Calculated properties

With r2SCAN+U, we obtain for CaV4O9 [P4/n, no. 85] a shear modulus of 47 GPa and a Young's modulus of 113 GPa. In the lab, SrRu2O6 (P-31m) shows a band gap of 0.4 eV (single crystal, 10 K, Ru L3 RIXS). With r2SCAN, we obtain for SrRu2O6 [P-31m, no. 162] a calculated minimum direct band gap of 1.19 eV.